1. Mg2SnGeO6 in Cm, monoclinic, -0.5% biaxial strain in the (100) plane: GGA-PBEsol volume 11.8 Å³/atom
2. Cs2NaGaF6 in Fm-3m, cubic: PET-OMat-S (machine-learned potential) volume 17.3 Å³/atom
3. cubic TiS2 in Fd-3m, cubic: r²SCAN volume 19.7 Å³/atom; vs measured: TiS2 (C2/m): volume 39.12 Å³/atom (diffraction)
4. PtNiGeSi in Pmn21: GGA-PBEsol volume 14.1 Å³/atom